DFT results

crystal; space group; method; remark; result; expt.
Heusler TiCo₂Sn; -; LDA; doubtful; volume 13.2 Å3/atom; volume = 14.02 Å³/atom (diffraction)
C₅H₉Cl₄Hg₂NO₂; P1, no. 1; r2SCAN+rVV10; doubtful: it includes the strain energy of another functional's geometry; formation energy per atom -0.52 eV/atom; -